First-principles data

Compound & Space group & Method & Remark & Volume [Å³ per atom] & measured \\
\hline
Zr6NbBi & Amm2 & vdW-DF3-opt2 & - & 22.0 & - \\
La2Pd6Al & P-3m1 & r2SCAN meta-GGA & - & 19.0 & - \\
TiAuZnAl & P2/m & BEEF-vdW & - & 16.2 & - \\
orthorhombic CuGa$_{2}$AsSe$_{2}$ & Cmc2$_{1}$, no. 36 & PET-OMAD-S (machine-learned potential) & - & 22.2 & - \\
orthorhombic Ti$_{2}$WCo & Cmmm, no. 65 & r2SCAN meta-GGA & - & 14.6 & - \\
tetragonal MgHf$_{2}$Zr & P4mm, no. 99 & r2SCAN meta-GGA & - & 22.6 & - \\
orthorhombic Ag$_{2}$TlAsS$_{4}$ & I222, no. 23 & DFT (PBEsol) & - & 22.6 & - \\
tetragonal ordered Cs$_{0.5}$K$_{0.25}$Rb$_{0.25}$CaBi & I4mm, no. 107 & r2SCAN meta-GGA & - & 44.0 & - \\
YSi & Cmcm & MACE-MPA-0 (machine-learned potential) & - & 21.9 & - \\
hexagonal CsSnBi & P6$_{3}$mc, no. 186 & vdW-DF-C09 & - & 42.2 & - \\
K2SrZn2S4 & C2/m & DFT (PBEsol) & - & 24.7 & - \\
tetragonal IrNi$_{3}$ & P4/mmm, no. 123 & DFT (PBEsol) & - & 11.4 & - \\
CdSiPAs & Cc & r2SCAN meta-GGA & - & 22.5 & - \\
SnPt2SSe5 & Cm & r²SCAN+D3(BJ) & - & 22.7 & - \\
Mg3BN3 & P4/mmm & HSE06 hybrid DFT & - & 10.6 & Mg3BN3 (P63/mmc): volume 12.46 Å³/atom (diffraction) \\
monoclinic V$_{2}$CuGa & P2$_{1}$/m, no. 11 & HSE12s & doubtful & 13.2 & - \\
orthorhombic CsAuS & Cmcm, no. 63 & TM & - & 31.7 & - \\
monoclinic Cu$_{2}$ZnIn$_{2}$SeS$_{4}$ & Cm, no. 8 & DFT (PBEsol) & - & 21.1 & - \\
monoclinic ordered Cd$_{0.25}$Mg$_{0.375}$Hg$_{0.125}$Zn$_{0.25}$S & C2, no. 5 & PET-OMAD-S (machine-learned potential) & - & 22.5 & - \\
rhombohedral Cs$_{3}$Rb$_{2}$CuSb$_{2}$ & R$\bar{3}$m, no. 166 & r2SCAN meta-GGA & - & 42.3 & - \\
orthorhombic SrYAgSSe$_{2}$ & Cmcm, no. 63 & r2SCAN meta-GGA & - & 24.6 & - \\
monoclinic MgPb$_{6}$S$_{7}$ & C2/m, no. 12 & MACE-MPA-0 (machine-learned potential) & - & 26.2 & - \\
LiLa2NbO6 & P21/c & HSE06 hybrid DFT & - & 12.9 & - \\
orthorhombic TiSi & Cmmm, no. 65 & rVV10 & - & 14.7 & - \\
orthorhombic CaPdIn$_{2}$ & Cmcm, no. 63 & MACE-MPA-0 (machine-learned potential) & - & 23.3 & - \\
monoclinic Ti$_{2}$Mo$_{6}$Al & C2/m, no. 12 & r2SCAN meta-GGA & - & 15.7 & - \\
PdRhNi2AsP & P4mm & r2SCAN meta-GGA & - & 12.9 & - \\
tetragonal ordered BaPbHf$_{0.5}$Zr$_{1.5}$O$_{6}$ & P$\bar{4}$m2, no. 115 & DFT (PBEsol) & - & 14.4 & - \\
cubic CdHfF$_{6}$ & Fm$\bar{3}$m, no. 225 & r²SCAN+D3(BJ)-ATM & - & 18.7 & - \\
hexagonal YIr$_{3}$Al$_{2}$ & P6/mmm, no. 191 & PET-OMat-S (machine-learned potential) & - & 17.2 & - \\
Ca4GeS5 & I4 & HSE06 hybrid DFT & - & 22.9 & - \\
orthorhombic Ag$_{5}$Sn & Cmmm, no. 65 & MACE-MPA-0 (machine-learned potential) & - & 19.0 & - \\